Simulation summary

| Formula | Symmetry | System | Theory | Remark | Result | observed |
|---|---|---|---|---|---|---|
| IrPtSi$_{2}$ | P2$_{1}$/m | (0 1 0) surface, 7.1 Å slab | PET-MAD-S 1.6 (machine-learned potential) | - | surface energy 1.90 J/m2 | - |
| ordered Sn$_{0.5}$Ge$_{0.5}$ | F-43m | Al$_{Sn}$, with 6.25% aluminum | DFT-PBEsol | doubtful | density of states within about 0.4 eV of the Fermi level 0.118 states/eV per atom | - |
| beta-Ti$_{3}$Au | - | Ag$_{Au}$, substituted fraction x = 1/8 | DFT-r2SCAN | - | density of states within about 0.4 eV of the Fermi level 1.021 states/eV per atom | - |
| TiGeSb | P4/nmm | (1 0 0) surface, 9.2 Å slab | DFT-PBE | - | density of states within about 0.2 eV of the Fermi level 0.711 states/eV per atom | - |
| RbAgHfTe$_{3}$ | P2$_{1}$/m | - | DFT (LDA) | doubtful: it includes the strain energy of another functional's geometry | formation energy -0.77 eV/atom | - |
| BiSbSe$_{2}$Te | - | V$_{Se}^{0}$ (next to 2 Bi and 1 Sb) in a sheet, supercell of 20 atoms | DFT (LDA) | - | ionization potential 5.14 eV | - |
| Fe$_{2}$O$_{3}$ | R-3c | - | DFT-PBE | - | volume 8.9 Å³/atom | volume 10.09 Å³/atom (diffraction) |
| HgZn4S3Se2 | Cm | neutral Hg-on-Zn antisite (site 4 of 4), 30-atom cell | DFT-PBEsol | - | mean outward shift of the defect site's first shell of neighbours 0.174 Å; largest shift of a host atom 0.175 Å | - |